HSE06 predicts that Al2Ga4N5P (Cm) (pressurized to 2 GPa) has a theoretical minimum direct energy gap of 1.099 eV and a median photon energy of the optical transitions of 7.880 eV.

LDA predicts that Mg6SeTe5 (C2/m) (-3.6% strain along [010], no Poisson relaxation) has a theoretical minimum direct energy gap of 0.642 eV.

PBE0@PBE predicts that MgSe6Zn5 (P3m1) (in the MgZn5S6 lattice) has a theoretical minimum direct energy gap of 3.937 eV.

revPBE0 gives H2ILi (P21/m) ((001) biaxial strain, ε∥ = +1.5%, ε⊥ = 0) a theoretical minimum direct energy gap of 6.733 eV.

RS-DDH predicts that Al5Sb3Se3 (Pmm2) (+0.8% axial strain in the [010] direction) has a theoretical minimum direct energy gap of 1.485 eV.

DD-RSH-CAM predicts that Al8C2OS7 (Cm) (-1.5% equibiaxial strain in (010)) has a theoretical minimum direct energy gap of 3.610 eV.

PBEsol gives AlAs2B (R3m) a theoretical minimum direct energy gap of 0.517 eV.

MS0 predicts that C4H10N2O4 (Pccn) (-2% equibiaxial strain in (010)) has a theoretical minimum direct energy gap of 5.793 eV.

r2SCAN+D3(BJ) predicts that PtS3Se3Sn2 (P3m1) ((0001) biaxial strain, ε∥ = +1.6%, ε⊥ = 0) has a theoretical minimum direct energy gap of 1.440 eV.

evGW0@r2SCAN predicts that GeHgLi2S2Se2 (Fmm2) has a theoretical minimum direct energy gap of 2.717 eV.

LDA predicts that ClISn (Pnma) (-0.5% axial strain in the [010] direction) has a theoretical minimum direct energy gap of 2.358 eV.

rVV10 predicts that C8H24Al2N2 (P21/c) has a theoretical minimum direct energy gap of 5.194 eV.

LC-ωPBE predicts that Sr2SnO4 (P42/ncm) (+3.6% biaxial strain in the (001) plane, other dimensions held) has a theoretical minimum direct energy gap of 9.434 eV. In experiments on unstrained Sr2SnO4 (Cmce), the optical gap is 4.6 eV (roughly, at an unstated temperature, by optical absorption).

MN15 gives α-lead monoxide (P4/nmm) (+1% axial strain in the [100] direction) a theoretical minimum direct energy gap of 4.942 eV. Experiment gives unstrained PbO (P4/nmm) a smallest direct gap of 2.84 eV (300 K, optical absorption).

M08-SO predicts that AsGaInP (Pmm2) (+1.6% equibiaxial strain in (001)) has a theoretical minimum direct energy gap of 2.597 eV.

HSE06 predicts that Hg3MgS2Se2 (R3m) (in the MgCd3S2Se2 lattice) has a theoretical minimum direct energy gap of 0.484 eV.